Compound	Space group	System	Functional	Remark	low-frequency dielectric constant	expt.
zinc-blende AlP	No. 216	+1.6% strain along [110], no Poisson relaxation	GGA-PBEsol	-	10.6	unstrained AlP (zincblende, F-43m): static permittivity = 9.8
InGaAl2N4	No. 111	shear strain of +6.75% between the [110] and [001] directions	r2SCAN+D3(BJ)	-	9.5	-
InAl2N3	No. 156	-	GGA-PBEsol	doubtful	10.1	-
alpha-PbO2-type GeO2	-	-	GGA-PBE	-	15.2	GeO2 (P42/mnm): static permittivity = 14.5 (single crystal, in the basal plane, infrared reflectance)
Al5P4As	No. 44	-3% strain along [100], no Poisson relaxation	GGA-PBEsol	doubtful	10.6	-
Ta2O5	No. 59	-	GGA-PBE	-	47.3	Ta2O5 (phase not stated): static permittivity = 25 (298 K, approximate)
Hf2N2S	No. 194	-	GGA-PBEsol	-	20.1	-
Ga2BP3	No. 44	-1.5% biaxial strain parallel to (001)	GGA-PBEsol	doubtful	12.1	-
InGa3N4	Pm	-1% uniaxial strain along [010]	GGA-PBE	doubtful	12.8	-
cubic CaF2	-	-1% biaxial strain parallel to (111)	r²SCAN	-	7.1	unstrained CaF2 (fluorite, Fm-3m): static permittivity = 6.7 (at 640 kHz)
ScInN2	R-3m	+0.5% biaxial strain in the (0001) plane	GGA-PBE	-	49.7	-
WMoS2Se2	No. 6	uniaxial strain ∥ [100]: +4.5%	PBE+D3(BJ)	-	14.1	-
wurtzite ZnS	-	-1.6% biaxial strain parallel to (0001)	GGA-PBEsol	-	8.6	unstrained ZnS (F-43m): static permittivity = 8.9 (300 K, oscillator fit to infrared reflectivity)
fluorite SiO2	-	-	GGA-PBE	-	43.4	SiO2 (amorphous, quartz glass): static permittivity = 3.8
YInN2	No. 129	+1.5% biaxial strain in (001), no Poisson relaxation	GGA-PBE	doubtful	181.0	-
MgZnSSe	No. 156	-	GGA-PBEsol	-	8.5	-
Se	No. 152	+3% biaxial strain parallel to (0001)	PBE+D3(BJ)	doubtful	19.6	unstrained Se (hexagonal (grey, metallic), P3121): static permittivity = 8.5 (at 3.3 cm wavelength)
zinc-blende GaP	No. 216	-3% biaxial strain in (001), no Poisson relaxation	GGA-PBE	-	12.1	unstrained GaP (zincblende, F-43m): static permittivity = 11 (300 K)
Ca2TiSnO6	No. 25	-	GGA-PBE	-	66.0	-
wurtzite GeC	-	-	GGA-PBE	-	11.1	-
wurtzite LiF	-	-	DFT-LDA	-	4.2	LiF (NaCl structure, Fm-3m): static permittivity = 9.3 (single crystal, 298 K)
RbBr	No. 194	-	GGA-PBE	-	4.1	RbBr (rock salt, Fm-3m): static permittivity = 5
Al2S3	No. 146	-	GGA-PBEsol	-	9.5	-
Al3InAs4	P-43m	-1% uniaxial strain along [110]	GGA-PBE	doubtful	13.0	-
ZrGeO4	No. 119	-	GGA-PBEsol	-	13.2	-
2H-SnS2	-	+3% biaxial strain in (0001), no Poisson relaxation	PBE+D3(BJ)	doubtful	16.3	unstrained SnS2 (P-3m1): static permittivity = 17.8 (in the basal plane, infrared reflectivity)
Sc2GaAlS6	R3	-	GGA-PBEsol	-	24.3	-
ZrNF	No. 216	-	GGA-PBEsol	-	35.1	-
KLi6BiO6	R-3m	+1.5% uniaxial strain along [1-100], other dimensions held	GGA-PBE	-	11.2	-
ZnPb3O4	No. 99	-	PBE+D3(BJ)	-	16.0	-
hexagonal La2O3	P-3m1	-	GGA-PBE	-	30.8	static permittivity = 30 (approximate)
CaCl2	Fm-3m	-	PW91	-	10.9	CaCl2 (deformed rutile, Pnnm): static permittivity = 10.5